Calculated properties

Within LDA (VWN), sodium bismuth hafnium oxide (NaBiHf<sub>2</sub>O<sub>6</sub>) (#123) (under an applied pressure of 20 GPa) is found to have a calculated band gap of 2.24 eV. cubic diamond (carbon) was studied in DFT-HSE06, where its calculated band gap equals 5.33 eV. As measured, C (Fd-3m) has a band gap of 5.48 eV (diamond, CVD). Within GLLB-SC, KLiH2O2 (Amm2) (at 6 GPa) is found to have a calculated band gap of 7.64 eV. Within RPBE, intermetallic Ni<sub>3</sub>Ag<sub>3</sub>Ga<sub>2</sub> (#47) is found to have a calculated band gap of 0.00 eV. Within DFT-r2SCAN, Zn<sub>2</sub>SSe (#156) (-0.8% biaxial strain parallel to (0001)) is found to have a calculated band gap of 2.06 eV. Within DFT-HSE06, copper gallium aluminum oxide (Cu<sub>2</sub>GaAlO<sub>4</sub>) (#164) is found to have a calculated band gap of 2.87 eV. In experiments on CuAl0.5Ga0.5O2 (alloy, R-3m), the band gap is 2.84 eV (optical absorption). Within LAK, α-magnesium hydride (#136) is found to have a calculated band gap of 4.68 eV. Within DFT-HSE06, zincblende SiGe (-2% [111] uniaxial strain) is found to have a calculated band gap of 0.92 eV. Experiment gives Si0.5Ge0.5 (alloy, amorphous) an optical gap of 1.45 eV (film, hydrogenated a-Si,Ge:H, about 50 at.% Ge, glow discharge, Tauc plot). Within PBE+D3(BJ), In<sub>4</sub>Ga<sub>2</sub>SbAs<sub>5</sub> (#5) is found to have a calculated band gap of 0.00 eV. Within DFT (LDA), BiNbS2Se2 (P3m1) is found to have a calculated band gap of 0.00 eV. Ca2TiSiO6 (P4/mmm) was studied in DFT-PBEsol, where its calculated band gap equals 2.18 eV. Within PBE0, MgSnSi2O7 (C2) (on the lattice of CdSnSi2O7) is found to have a calculated band gap of 5.27 eV. Within HSEsol, AlBAs<sub>2</sub> (#187) is found to have a calculated band gap of 0.00 eV. Within DFT-PBEsol, a sheet of Nb2Se2STe (+2% uniaxial strain in its plane, at right angles to a shortest lattice vector, other dimensions held) is found to have a calculated band gap of 0.00 eV. WN (P63mc) (-2.4% biaxial strain in the (0001) plane) was studied in DFT-PBE, where its calculated band gap equals 0.00 eV. scandium aluminum nitride (ScAlN<sub>2</sub>) (#156) was studied in vdW-DF2, where its calculated band gap equals 3.08 eV. Within GLLB-SC, PbSbAsO<sub>6</sub> (#149) is found to have a calculated band gap of 3.36 eV. Within DFT-r2SCAN, TaW<sub>4</sub>CN<sub>4</sub> (#187) (+2% biaxial strain parallel to (0001)) is found to have a calculated band gap of 0.00 eV. Within DFT-r2SCAN, cubic potassium hexabromoplatinate (#225) (under +3.6% shear between [110] and [001]) is found to have a calculated band gap of 1.30 eV. Within DFT-PBEsol, SnCO<sub>4</sub> (#9) is found to have a calculated band gap of 2.32 eV. Within PBE0@PBE, SiZrO<sub>4</sub> (#14) (under an applied pressure of 3 GPa) is found to have a calculated band gap of 5.47 eV. Experimentally, SiZrO4 (I41/amd) at ambient pressure has a band gap of 7.1 eV (estimate from synchrotron-excited luminescence spectra). Within DFT-r2SCAN, tantalum niobium nitride (TaNb<sub>2</sub>N<sub>3</sub>) (#31) (+1.6% biaxial strain parallel to (001)) is found to have a calculated band gap of 0.00 eV. InTe (Fm-3m) (at 2 GPa) was studied in LAK, where its calculated band gap equals 0.00 eV. In experiments on InTe (tetragonal TlSe-type, I4/mcm) at ambient pressure, the band gap is 0.4 eV (77 K, scanning tunnelling spectroscopy). InAl3P2Sb2 (R3m) was studied in HSEsol, where its calculated band gap equals 1.10 eV.